Calculated properties

HT-LiCoO2, (0001) plane strained biaxially by +3% by MACE-MPA-0 (machine-learned potential) -> average volume per atom 8.9 A^3/atom; vs measured: unstrained LiCoO2 (R-3m): volume 8.06 Å³/atom (diffraction)
ScIn2BN4 [P3m1] by PBEsol0 -> computed energy gap 2.26 eV